First-principles data

Crystal	Space group	Theory	Remark	Atomic volume [Å^3/atom]	experiment
Ga6NSb2PAs2	Pm	PET-OMAD-S (machine-learned potential)	-	21.9	-
Rh2Au3Zn4	#164	SevenNet-l3i5 (machine-learned potential)	-	15.2	-
Au2AgZn	#123	r2SCAN+D3(BJ)	-	16.2	-
CaMgF4	#109	DFT-PBEsol	-	13.3	-
NdIr2Ge2	#129	DFT (r2SCAN)	doubtful: the cell isn't fully relaxed	18.3	-
Pd5Ag	#123	PET-OMat-S (machine-learned potential)	-	15.7	-
ordered Na0.5Li0.5N3	#10	DFT-PBEsol	-	12.4	-
Cd2HgTe3	#9	hybrid DFT (HSE06)	-	35.3	-
BaSrUNiO6	#216	PET-OMat-S (machine-learned potential)	-	14.6	-
ZrNiIr	Imma	mBEEF	-	14.9	-
Pb2Si4CGe5	R3	DFT-PBEsol	-	20.6	-
CdO	Pm-3n	hybrid DFT (HSE06)	-	20.3	CdO (Fm-3m): volume 12.94 Å³/atom (diffraction)
Li2SrAsH	#63	PET-OMat-S (machine-learned potential)	-	17.4	-
TiV5Cr2	#139	DFT-PBEsol	-	12.8	-
ordered Mg0.5Cd0.5Se	#115	r2SCAN+D3(BJ)-ATM	-	27.2	-
Ta10W8CoRu	#139	DFT-PBEsol	-	16.2	-